[DD-r²SCANH with spin-orbit coupling] Rb2CuTaS4 (Fddd): calculated E_gap = 4.28 eV
[r²SCAN] YRhPdP2 (I-4m2): calculated E_gap = 0.00 eV
[HSE] Zn3SnO2N2 (Pm): calculated E_gap = 0.84 eV
[r²SCAN+U] GaVMo2O6 (R-3): calculated E_gap = 1.31 eV
[HSE] GaNbBr8 (Pmmn): calculated E_gap = 2.41 eV
[r²SCAN] FeNiPt2 (P4/mmm): calculated E_gap = 0.00 eV
[HSE] Ba4Se3Cl2 (R-3m): calculated E_gap = 3.35 eV
[HSE] KAs4O6Br (P6/mmm): calculated E_gap = 4.31 eV
[r²SCAN] Sc3Hg4C (P21/m): calculated E_gap = 0.00 eV
[r²SCAN] MnPdPt (P4/mmm): calculated E_gap = 0.00 eV
[HSE] AgF2 (Pbca): calculated E_gap = 2.68 eV; vs expt.: band gap 2.2 eV (alpha-AgF2, ceramic, spectroscopic ellipsometry)
[DD-r²SCANH with spin-orbit coupling] Fe2SeS3 (Pm): calculated E_gap = 1.53 eV